DFT results

Within DFT (PBE), the orthorhombic LaNiGa$_2$(100) surface (space group Cmmm, #65) (4.3 Å slab) is found to have a specific surface energy of 1.1 J/m2.
N substituting for O in rutile GeO2 (space group P42/mnm) (1 in 16) was studied in PBE+D3 (remark: doubtful: it includes the strain energy of another functional's geometry), where its energy of substitution equals 3.9 eV.
Within TASK, a Sb dopant on a Se site in trigonal zirconium diselenide (space group P$\bar{3}$m1, #164) ((0001)-oriented, in-plane biaxial strain of +0.75%, 1 of 18 sites doped) (remark: doubtful) is found to have a net spin magnetization integrated over the cell of 0.207 Bohr magnetons and a maximum local spin moment of 0.051 Bohr magnetons.
Within LAK, the orthorhombic Ga$_2$SeS(110) surface (space group Pmn2$_1$, #31) (10.4 Å slab) is found to have an ionisation energy of 5.9 eV.
A Br dopant on a S site (site 2 of 2) in orthorhombic aluminum thiophosphate (space group P222, #16) (1-in-16 replacement) was studied in PBE+D3 (remark: doubtful: it includes the strain energy of another functional's geometry), where its energy of substitution equals 0.2 eV.
Within r²SCAN+rVV10, a nanosheet of trigonal H$_2$CoO$_2$ (space group P$\bar{3}$m1, #164) (3-layer stack) is found to have a total magnetic moment per atom of 0.6 μ_B/atom.
Within DFT (PBEsol), the (110) surface of NbPt2Al3 (space group Pmc21) (7.4 Å film) is found to have a N(E) within ~0.2 eV of E$_F$ of 0.528 states/eV per atom.
Within DFT (PBEsol), Ga2AlN3 (space group P3m1) (under +4.5% of biaxial strain in the (0001) plane ({111} on the underlying cubic axes)) is found to have a lattice parameter along the a axis of 3.294 angstrom and a c of 7.583 angstrom.
Within DFT (PBE), the trigonal YAlN$_2$(11$\bar{2}$0) surface (space group P3m1, #156) (3.5 Å slab) is found to have an ionisation energy of 3.6 eV.
monoclinic Zn$_2$InAl$_3$O$_8$ (space group Cm, #8) was studied in DFT (PBE), where its m$_e$* equals 0.28 m_e.
Within MACE-MPA-0 (machine-learned potential), monoclinic Mg$_8$ZnCdO$_{10}$ (space group P2/m, #10) is found to have an isotropic shear modulus μ (Hill approximation) of 87.69 GPa, a VRH Young's modulus of 219.7 GPa, a maximum zone-centre vibrational frequency of the computational cell of 579.6 1/cm and an enthalpy of mixing ΔH$_{mix}$ from the R$\bar{3}$m end members Mg$_4$CdO$_5$ and Mg$_4$ZnO$_5$ of 9.633 meV atom⁻¹.
The (010) surface of CdHg2ZnS4 (space group Cm) (8.2 Å film) was studied in PBE+D4, where its electron affinity χ equals 4.6 eV.
Within r²SCAN+rVV10, rhombohedral BaSr$_3$Si$_8$ (space group R32, #155) is found to have a calculated band gap E$_g$ of 0.0 eV.
the gamma-yttrium disilicate(010) surface (5.4 Å slab) was studied in HSE06@PBE, where its electron affinity χ equals 2.0 eV.
The (010) surface of YVSi2 (space group Pmc21) (10.7 Å film) was studied in DFT (PBE), where its vacuum work function equals 3.2 eV.
A Sc dopant on a Ti site in hexagonal titanium aluminide (space group P$\bar{6}$m2, #187) (1-in-18 replacement) was studied in MACE-MPA-0 (machine-learned potential), where its energy of substitution equals 0.3 eV.
Within PET-OMat-S (machine-learned potential), a Ta dopant on a Nb site in tetragonal niobium carbide (space group I4/mmm, #139) ((001)-oriented, in-plane biaxial strain of +0.75%, 1 of 16 sites doped) is found to have an energy of substitution of -0.3 eV.
Within DFT (PBE), the (001) surface of galena (lead sulfide) (space group Fm$\bar{3}$m, #225) (15.0 Å slab) is found to have an electron affinity χ of 3.5 eV. Experiment gives PbS (Fm-3m) an electron affinity of 4.6 eV (300 K).
Within DFT (PBEsol), NiAs-type VP (space group P63/mmc) is found to have a lattice parameter along the a axis of 3.094 angstrom, a c of 6.270 angstrom, a density ρ of 5.234 g/cm³, a mean NN distance of 2.377 angstrom and a smallest interatomic separation of 2.377 angstrom. When it is measured, a = 3.18, c = 6.22 Å (powder X-ray diffraction) and the density is 5 g/cm³ (hexagonal, theoretical density).
Within r2SCAN meta-GGA, a Ti dopant on a W site in monoclinic TaWMo$_2$ (space group P2/m, #10) (25% Ti doping) is found to have a N(E) within ~0.4 eV of E$_F$ of 0.551 states/eV per atom.
Within rVV10, tetragonal Cd$_2$SSe (space group P4/nmm, #129) is found to have a N(E) within ~0.4 eV of E$_F$ of 0.253 states/eV per atom.
the monoclinic Zr$_3$Ti$_2$C$_5$(010) surface (space group C2/m, #12) (9.2 Å slab) was studied in PW91, where its vacuum work function equals 4.0 eV.
An In dopant on a Ge site (site 2 of 3) in trigonal SnGe$_3$ (space group P$\bar{3}$m1, #164) (1-in-24 replacement) was studied in HSE06 hybrid DFT, where its maximum local spin moment equals 0.050 Bohr magnetons.
FeCo2O4 (space group Imma) was studied in r2SCAN meta-GGA, where its N(E) within ~0.4 eV of E$_F$ equals 0.165 states/eV per atom, its degree of spin polarisation around E$_F$ equals -49.35 % and its maximum local spin moment equals 4.119 Bohr magnetons.
Within DFT (PBEsol), a film with its surfaces parallel to the (110) planes of GeNiSi (ca. 8 Å thick, outermost silicon exchanged for titanium) is found to have a mean NN distance of 2.335 angstrom, an out-of-plane distance between the outermost atoms of 6.154 angstrom and a substituent–host nearest-neighbor distance in the film of 2.435 angstrom.
Within DFT-LDA, a Ga dopant on a Sn site in zinc-blende SnGe (1-in-16 replacement) (remark: doubtful) is found to have a N(E) within ~0.4 eV of E$_F$ of 0.118 states/eV per atom.
Within DFT (PBE), the orthorhombic NbVAsP(100) surface (space group Imm2, #44) (10.0 Å slab) is found to have a N(E) within ~0.2 eV of E$_F$ of 0.815 states/eV per atom.
A neutral Hf vacancy in HfTiO4 (space group Pmc21) (24-atom cell) was studied in DFT (PBEsol) (remark: doubtful), where its maximum local spin moment equals 0.789 Bohr magnetons.
Within DFT-LDA, monoclinic Ba$_2$SnPbS$_4$ (space group P2$_1$, #4) is found to have a m$_e$* of 0.33 m_e.
A nanosheet of Pb$_4$SO$_3$ was studied in HSE06@PBE, where its electron affinity χ equals 2.5 eV.
the orthorhombic TiNbSi$_4$(110) surface (space group F222, #22) (8.3 Å slab) was studied in SevenNet-0 (machine-learned potential), where its specific surface energy equals 1.9 J/m2.
Within DFT (PBEsol), a nanosheet of Mo$_3$SeS$_2$Te$_3$ is found to have a formation enthalpy of -0.6 eV per atom.